In the lab, ZnI2 (I41/acd) shows a band gap of 4.75 eV. SCAN gives ZnI₂ [P4₂/nmc, tetragonal] a calculated lowest direct bandgap of 2.809 eV. DFT-PBE gives Al₂GaCa₃Sb (100) [Imm2, orthorhombic] (slab thickness = 8.6 Å) a surface energy of 0.71 J/m². DFT-r2SCAN predicts that PtNa₂C₂ (112̄0) [P3̄m1, trigonal] (slab thickness = 6.8 Å) (remark: doubtful: the gap is so narrow that the bands may be crossed or inverted) has a calculated bandgap of 0.11 eV. DFT-PBE gives a neutral Sb vacancy in anti-Th3P4-type La₄Sb₃ (28-atom host supercell) a DOS within ~0.4 eV of EF of 1.057 states/eV per atom. DFT-PBEsol gives FeLiAs (100) [P4/nmm, tetragonal] (slab thickness = 7.6 Å) a total magnetic moment per atom of 0.56 μB per atom. PET-OMat-S (machine-learned potential) gives the (010) surface of MnNiP [Pnma] (6.9 Å film) a surface energy of 1.70 J/m². DFT-PBEsol gives ZnCd₂SeTe₂ (112̄0) [P3m1, trigonal] (slab thickness = 8.8 Å) a surface energy of 0.28 J/m². DFT-PBE gives SnSi2CGe2 [Imm2] a DOS within ~0.2 eV of EF of 0.019 states/eV per atom. DFT-HSE06 gives Zn₂Mg₃O₅ (001) [Immm, orthorhombic] (slab thickness = 15.1 Å) a calculated bandgap of 2.74 eV. PET-OMAD-S+D3(BJ) (machine-learned potential) gives AlAgSSe (010) [Cc, monoclinic] (slab thickness = 12.2 Å) a surface energy of 0.68 J/m². BLYP gives body-centered cubic Mo (111) (slab thickness = 6.3 Å) a DOS within ~0.2 eV of EF of 1.087 states/eV per atom. Experimentally, CoBa2O4 (P21/c) has an ordered moment of 2.69 μB (for Co, at 5 K, by neutron diffraction, on a single crystal). r2SCAN+rVV10 gives CoBa₂O₄ [Pnma, orthorhombic] (remark: not the ground state) a largest on-site spin moment of 2.905 Bohr magnetons. HSE06@PBE predicts that an atomically thin sheet of LiSbO₂ [P4mm, tetragonal] (4-layer slab) (remark: doubtful) has a VBM depth below vacuum of 5.53 eV. DFT-r2SCAN gives Al5BO [C2] a calculated bandgap of 0.00 eV. HSE06+D3(BJ) gives Cs₂GeI₆ (111) [Fm3̄m, cubic] (slab thickness = 19.6 Å) a VBM depth below vacuum of 6.08 eV. In experiments on SnO (P4/nmm), the optical gap is 4.2 eV (nanostructure, 1 layer, electron energy-loss onset). rev-vdW-DF2 predicts that an atomically thin sheet of α-SnO [P4/nmm, tetragonal] (4-layer slab) has a calculated bandgap of 0.50 eV.